Computed values

Compound & Symmetry & Case & measured & Functional & Remark & Result \\
\hline
zinc-blende TaC & - & - & - & PBE & - & N(E) within ~0.2 eV of E_F 0.356 states/eV per atom; average band velocity magnitude at E_F 7.004 10⁵ m/s \\
AlB2P2As & P3m1 & (11-20) surface, 3.5 Å film & - & PBE & - & mean nearest-neighbor separation 1.967 Å; z_max − z_min of the slab's atomic positions 2.621 Å; shortest interatomic distance 1.845 Å \\
Zr3Ge3N8 & R3 & neutral Ge vacancy, 28-atom cell, from the pure elements & - & PBEsol & - & formation energy 5.19 eV \\
cooperite (PtS) & - & under -0.75% of biaxial strain in the (001) plane & unstrained PtS (P42/mmc): band gap = 1.4 eV (powder, diffuse reflectance) & PBE0@PBE & - & computed maximum gap around the Fermi energy 2.196 eV; computed energy of the lowest unoccupied state relative to the highest occupied state 2.196 eV \\
IrRu3Rh6Ni2Al12 & Fmm2 & - & - & r2SCAN & - & enthalpy of formation -0.99 eV atom⁻¹ \\
ordered Mg0.5Cd0.5Te & P3m1 & neutral Te vacancy (next to 3 Cd and 1 Mg), 36-atom cell, from the pure elements & - & LDA & doubtful: it includes the strain energy of another functional's geometry & formation energy 3.18 eV \\
FePd(10-10) & P63/mmc & 9.3 Å film & - & LDA & doubtful: it includes the strain energy of another functional's geometry & specific surface energy 2.00 J/m² \\
MoAl2 & P4/mmm & W substitutional on Mo, 1 in 12 & - & PBE & - & length of lattice vector a 4.571 Å; unit-cell edge length c 2.756 Å; mean dopant–neighbour distance over the 10 closest atoms 2.688 Å; volume change per atom 0.099 % \\
SiGe & P-6m2 & - & - & PET-MAD-S 1.6 (machine-learned potential) & - & volume 21.4 A^3/atom \\
double perovskite Sr2AlTaO6 & Fm-3m & neutral Li interstitial, 40-atom cell & - & PBEsol & - & maximum atomic displacement in the host lattice 0.326 Å \\
HfZrCN & R3m & Na substitutional on Hf, 1 in 7 & - & PBEsol & - & length of lattice vector a 3.250 Å; unit-cell edge length c 15.89 Å; mean dopant–neighbour distance over the 6 closest atoms 2.395 Å; volume change per atom 0.590 % \\
Ta2VC3(010) & Immm & 8.7 Å film & - & PBE & doubtful: it includes the strain energy of another functional's geometry & specific surface energy 1.44 J/m² \\